First-principles data

Within r2SCAN+rVV10, KLiNb<sub>2</sub>O<sub>6</sub> (R3) is found to have a calculated E<sub>g</sub> (direct) of 3.34 eV.
Sr<sub>2</sub>CdCl<sub>4</sub>F<sub>2</sub> (P-4m2) was studied in DFT-HSE06, where its calculated E<sub>g</sub> (direct) equals 4.80 eV.
ZnMoO<sub>4</sub> (P2/c) was studied in DFT-HSE06, where its calculated E<sub>g</sub> (direct) equals 3.57 eV. As measured, it has an optical gap of 3.17 eV (at an unstated temperature, by optical absorption, on a powder of microcrystals).
Within DFT-HSE06, Hf(CN<sub>2</sub>)<sub>2</sub> (Pn-3m) is found to have a calculated E<sub>g</sub> (direct) of 4.12 eV.
Bi<sub>3</sub>O<sub>2</sub>SI<sub>3</sub> (P4mm) was studied in DFT-HSE06, where its calculated E<sub>g</sub> (direct) equals 1.33 eV.
K<sub>3</sub>Au<sub>3</sub>P<sub>2</sub> (R-3m) was studied in r2SCAN+rVV10, where its calculated E<sub>g</sub> (direct) equals 1.30 eV.
Li<sub>2</sub>BeZnAs<sub>2</sub> (P-4m2) was studied in DFT-HSE06, where its calculated E<sub>g</sub> (direct) equals 1.82 eV.
Sr<sub>3</sub>ZnTa<sub>2</sub>O<sub>9</sub> (P-3m1) was studied in DFT-HSE06, where its calculated E<sub>g</sub> (direct) equals 5.29 eV.
Nd<sub>2</sub>TiO<sub>2</sub>Se<sub>3</sub> (C222<sub>1</sub>) was studied in r2SCANh (remark: 4f levels left out), where its calculated E<sub>g</sub> (direct) equals 1.22 eV.
Within DFT-HSE06, K2MgMo2O8·2H2O (P-1) is found to have a calculated E<sub>g</sub> (direct) of 5.98 eV.
Within DFT-HSE06, Sr<sub>2</sub>FeO<sub>3</sub> (Immm) is found to have a calculated E<sub>g</sub> (direct) of 2.71 eV.
Within DFT-HSE06, Bi2Ti4O11 (C2/c) is found to have a calculated E<sub>g</sub> (direct) of 3.97 eV, a calculated band gap in the presence of spin-orbit coupling of 3.65 eV, a mass density of 6.26 g cm⁻³ and a formation energy with respect to competing phases of -3 meV atom⁻¹. Experiment gives it an optical gap of 3.24 eV (monoclinic, powder, UV-Vis diffuse reflectance) and a density of 6.1 g/cm³ (single crystal, pycnometric).
Cd<sub>2</sub>TiO<sub>4</sub> (Pbam) was studied in DFT-HSE06, where its calculated E<sub>g</sub> (direct) equals 3.10 eV, its mass density equals 6.72 g cm⁻³ and its formation energy with respect to competing phases equals 55 meV atom⁻¹.
Cs<sub>2</sub>PdBr<sub>6</sub> (P-3m1) was studied in rev-vdW-DF2, where its calculated E<sub>g</sub> (direct) equals 0.75 eV.
Within DFT-HSE06, KIO<sub>3</sub> (Cm) is found to have a calculated E<sub>g</sub> (direct) of 3.95 eV and a calculated band gap in the presence of spin-orbit coupling of 3.77 eV. In the lab, KIO3 (P1) shows an optical gap of 4.02 eV (single crystal, 298 K, optical absorption edge).
Ca<sub>5</sub>Sb<sub>3</sub>H (I4/mcm) was studied in DFT-HSE06, where its calculated E<sub>g</sub> (direct) equals 1.42 eV, its calculated band gap in the presence of spin-orbit coupling equals 0.72 eV, its mass density equals 3.77 g cm⁻³ and its formation energy with respect to competing phases equals 50 meV atom⁻¹.
Within DFT-HSE06, As<sub>2</sub>Te<sub>2</sub>Se (R-3m) is found to have a calculated E<sub>g</sub> (direct) of 0.94 eV.
Within DFT-PBEsol, Na2Dy3O(BO3)3 (P1) (remark: 4f levels left out) is found to have a calculated E<sub>g</sub> (direct) of 3.55 eV.
Cd<sub>2</sub>GeSiAs<sub>4</sub> (I-4) was studied in DFT-HSE06, where its calculated E<sub>g</sub> (direct) equals 1.01 eV.
VO<sub>2</sub>F (Pc) was studied in DFT-HSE06, where its calculated E<sub>g</sub> (direct) equals 3.19 eV.
NaAuSe (Cmme) was studied in DFT-HSE06, where its calculated E<sub>g</sub> (direct) equals 3.13 eV.
MgF<sub>2</sub> (P-31m) was studied in DFT-HSE06, where its calculated E<sub>g</sub> (direct) equals 9.47 eV. When MgF2 (P42/mnm) is measured, the band gap is 12.0 eV.
CaCuAs (P63/mmc) was studied in DFT-HSE06, where its calculated E<sub>g</sub> (direct) equals 1.20 eV, its mass density equals 4.91 g cm⁻³ and its formation energy with respect to competing phases equals -130 meV atom⁻¹.
Within DFT-r2SCAN, Cu<sub>2</sub>CdGeS<sub>4</sub> (I-42m) is found to have a calculated E<sub>g</sub> (direct) of 0.74 eV. In the lab, Cu2CdGeS4 (orthorhombic wurtzite-like, Pmn21) shows a band gap of 2.05 eV (quoted from earlier experiment).